Calculated properties

Y₂NbC₂ (P3̄m1, No. 164), (011̄3) face by r2SCAN+rVV10 → γ_surf 1.32 J m⁻²
InSbTe (Pnma, No. 62), temperature: 600, bands: hse06, carriers: electrons, doping: 19 by phonons at Γ and the response to a field (r2SCAN+rVV10) → static dielectric constant ε_s (AMSET input) 14.5, effective polar optical phonon energy 18 meV
TlCu4S3 (P4/mmm) by r²SCAN → E_form -0.30 eV per atom
Zn(OH)₂·H₂O (P1, No. 1), (100) face by r²SCAN → γ_surf 0.35 J m⁻²
emplectite BiCuS₂ by perturbation theory (r2SCAN) → ε_inf specified in the AMSET settings 12.9
GdAsO4 (I41/amd), temperature: 300 by Boltzmann equation in PET-OMat, on a structure that the potential relaxed and DFT didn't → relative coherence contribution to the lattice thermal conductivity at room temperature (BTE, machine-learned potential) 3.48 %, fraction of the scattering of heat-carrying phonons arising from four-phonon (4ph) processes at room temperature in a Boltzmann transport calculation with a machine learning interatomic potential (MLIP) 6.2 %, thermal-conductivity-weighted median phonon mean free path at room temperature from the BTE with a machine-learning interatomic potential 37.4 nm, κ_lat (a axis, 300 K, MLIP-BTE) 6.73 W/m-K, lattice thermal conductivity along the b axis at room temperature from the Boltzmann transport equation with a machine-learning potential 6.73 W/m-K, phonon thermal conductivity along the c axis at room temperature from the BTE with an ML potential 10.24 W/m-K
V₂O₅ (P2₁/m, No. 11), NM calculation by r2SCAN+U+rVV10 → E_form -2.24 eV per atom [measured: V2O5 (Pmmn): formation enthalpy -1552 kJ/mol (298 K)]
Ag2PdO3 (Cm) by r²SCAN → net magnetic moment μ 0.00 Bohr magnetons per atom
Sc₄Si₃ (I4̄3d, No. 220) by r²SCAN → net magnetic moment μ 0.00 Bohr magnetons per atom
rock-salt CoO (Fm-3m) by r2SCAN+U → atomic volume 9.7 Å³ per atom [measured: volume 9.71 Å³/atom (diffraction)]
Ba2MnO4 (I4/mmm) by r2SCAN+U → mass per unit volume 6.38 g/cm^3, E_hull (compound itself excluded from the hull) 27 meV/atom
(SF₃)(BF₄) (Cc, No. 9) by HSE06+D3 → computed smallest valence-to-conduction band separation at the same k-point 7.72 eV, mass per unit volume 2.16 g/cm^3, E_hull (compound itself excluded from the hull) 6 meV/atom